r2SCAN run on Cd2ZnSeTe2 (No. 156), N_Se defect, 1-in-4 replacement finished: calculated widest gap near the Fermi level = 0.727 eV, calculated gap between filled and empty levels = 0.000 eV
PBEsol run on MgNi2Ga (No. 225), In_Mg defect, 1-in-8 replacement finished: substitution energy = 0.4 eV
SevenNet-l3i5 (machine-learned potential) run on Au2O3 (No. 43), (010) facet, 6.5-Å-thick slab finished: surface energy = 0.9 J/m2
vdW-DF-cx run on TaNbSSe3 (No. 156), Lu_Ta defect, 1-in-4 replacement (remark: doubtful: it includes the strain energy of another functional's geometry) finished: substitution energy = -0.7 eV
r2SCAN run on YAlO3 (No. 74) finished: volume = 10 Å³/atom [observed: YAlO3 (P63/mmc): volume 12.34 Å³/atom (diffraction)]
PBE run on ordered Mg0.2Zn0.8O (No. 82) finished: electron effective mass = 0.20 m_e
r2SCAN run on In2O3 (No. 12) finished: volume = 13 Å³/atom [observed: In2O3 (R-3c): volume 12.61 Å³/atom (diffraction)]
PBEsol run on TiNbSi4 (No. 38), neutral V_Ti defect, 30-atom host supercell, chemical potentials taken from the elemental phases finished: formation energy = 2.2 eV
PBEsol run on Ti5NiBPbSi (Pm) finished: mean distance from Si to its 9 nearest neighbours = 2.583 Å, mean distance from Pb to its 9 nearest neighbours = 2.801 Å
HSE06@PBE run on BiSb3S2Te4, sheet finished: calculated band gap = 1.1 eV
PBE+D3 run on Sr6PbSnO2 (No. 123) finished: formation energy = -1.5 eV/atom
r2SCAN run on HfPtSi (No. 62), (001) facet, 11.3-Å-thick slab finished: work function = 4.2 eV